Calculated properties

| Crystal | Symmetry | Functional | Mean atomic volume [A^3/atom] | expt. |
|---|---|---|---|---|
| SO$_2$ (sulphur dioxide) | Ima2 | r2SCAN | 22.2 | SO2 (Aea2): volume = 18.45 Å³/atom (143 K, diffraction) |